DFT results

| Compound | Symmetry | System | Functional | Remark | Result | observed |
|---|---|---|---|---|---|---|
| Ca2 Mn1 O6 Te1 | Fm3̄m | - | r2SCAN | not the ground state; doubtful | hole mass (harmonic mean over directions) 0.774 m_e | - |
| At3 Ca1 Na1 | P6₃/mmc | at 2 GPa | r2SCAN | - | lattice constant a 8.248 Å; lattice constant c 7.224 Å; density 5.408 g/cm³; mean distance to the nearest neighbour 3.323 Å; shortest distance from At to its first shell of neighbours 3.122 Å; longest distance from At to its first shell of neighbours 3.122 Å | - |
| CaPd2As2P2 | Immm | - | rev-vdW-DF2 | - | volume 21.4 Å³/atom | - |
| SnGe6C | Pm | - | HSE06 | - | volume 21.0 Å³/atom | - |
| Mg5OSe4 | Immm | - | PBEsol | doubtful | mean electronic relative permittivity 6.386; long-wavelength refractive index (mean over directions) 2.527 | - |
| Al3 Ni1 Rh2 | P3̄m1 | - | LDA | - | density of states within about 0.2 eV of the Fermi level 0.608 states/eV per atom | - |
| Ir1 Rb1 S2 | R3̄m | - | PBEsol | - | formation energy -0.75 eV/atom | - |
| Ge1 Nb1 Zr1 | P4/nmm | - | PBEsol | - | density of states within about 0.4 eV of the Fermi level 0.523 states/eV per atom; highest zone-centre vibration of the computed cell 288.2 cm⁻¹ | - |
| Be4 Pb2 S3 Se3 | P3m1 | - | PBEsol | - | density of states within about 0.4 eV of the Fermi level 0.232 states/eV per atom | - |
| Cu1 Rh1 Ti1 | C2/c | +4.5% biaxial strain in the (010) plane, other dimensions held | HSE06 | without LO-TO splitting | highest zone-center phonon frequency 238 cm-1 | - |
| Al2 As1 In2 P1 Sb2 | Fmm2 | - | MACE-MPA-0 (machine-learned potential) | - | formation energy -0.23 eV/atom | - |
| L12 Fe₃Pt | Pm3̄m | - | AM05 | - | volume 12.3 Å³/atom | volume 12.97 Å³/atom (diffraction) |
| Ag2SnGeBr6 | R3 | - | WC | doubtful: it includes the strain energy of another functional's geometry | formation energy -0.59 eV/atom | - |
| AlB2-type ZrB₂ | P6/mmm | - | TM | - | density of states within about 0.4 eV of the Fermi level 0.103 states/eV per atom | - |
| Cd3 Hg2 Mg1 Se6 | P3m1 | - | r2SCAN | - | mean electron effective mass 0.06 m_e | - |
| Cd2 S1 Se1 Te2 Zn2 | Fmm2 | - | r²SCAN+D3(BJ) | doubtful: it includes the strain energy of another functional's geometry | energy of mixing from Cd4SSeTe2 and Zn4SSeTe2 in the I-42m structure 13.30 meV/atom | - |
| Br1 Ca1 Cs1 I3 Rb1 | Imm2 | - | HISS | - | theoretical smallest direct gap 5.328 eV | - |
| B1 Hf1 S1 Ti1 | P6₃mc | - | MACE-MPA-0 (machine-learned potential) | - | volume 14.6 Å³/atom | - |
| rutile GeO₂ | P4₂/mnm | +2.25% shear strain between [001] and [110] | HSE06 | doubtful: two programs disagree under PBEsol | theoretical band gap 3.82 eV | unstrained GeO2 (rutile, P42/mnm): band gap 4.6 eV |
| Cu1 Ir3 Rh1 | Cm | - | LDA (VWN) | - | density of states within about 0.4 eV of the Fermi level 1.002 states/eV per atom | - |
| Cr1 Mo2 S2 Se4 | P3m1 | -1% biaxial strain in the (0001) plane | rVV10 | not the ground state; doubtful | volume 20.0 Å³/atom | - |
| rhombohedral Al4C3 | R-3m | -1.5% uniaxial strain along [1-100], other dimensions held | TPSS | - | theoretical band gap 1.16 eV | unstrained Al4C3 (R-3m): band gap 2.0 eV (approximate value) |
| KRhS2 | R-3m | - | MACE-MPA-0 (machine-learned potential) | - | volume 24.8 Å³/atom | - |
| S1 Se2 Te1 Zn4 | I4̄2m | -3% uniaxial strain along [001], other dimensions held | Stillinger-Weber (force field) | - | energy relative to the unstrained cell 7.717 meV/atom; uniaxial stress, positive in tension -3.550 GPa | - |
| Mg1 Te5 Zn4 | I4̄ | - | HLE16 | - | mean electron effective mass 0.18 m_e | - |
| Al2 S1 Se1 | P2/m | - | HSE06+D3 | - | density 2.875 g/cm³; mean distance to the nearest neighbour 2.341 Å; lattice constant a 6.316 Å; lattice constant b 3.655 Å; lattice constant c 8.495 Å; β of the conventional cell 103.6 ° | - |
| Au2CdGeSe2Te2 | Fmm2 | on the lattice of Ag2CdGeSe2Te2 | r2SCAN | - | density of states within about 0.2 eV of the Fermi level 0.075 states/eV per atom | - |
| PtPd5 | P-6m2 | - | PBEsol | - | volume 14.7 Å³/atom | - |
| C1 Si3 | R3m | at 2.5 GPa | GFN1-xTB (tight binding) | - | theoretical band gap 0.00 eV | - |
| Nb2Ti3Mn | R-3m | - | SevenNet-l3i5 (machine-learned potential) | doubtful: it relaxed to a cell whose proportions differ from the given one's by over 8% | bulk modulus 142 GPa | - |
| Au4 Sb1 Sr1 | F4̄3m | - | PBEsol | - | lowest optical phonon at the zone centre (negative if imaginary) 32.30 cm⁻¹; electron-phonon coupling constant λ 0.857; electrons' mean free path at 300 K 2.935 nm | - |
| rhombohedral perovskite KNbO₃ | - | +1% biaxial strain in the (11-20) plane | r2SCAN | - | static dielectric constant 28.8 | unstrained KNbO3 (perovskite, Amm2): static permittivity 700 (298 K) |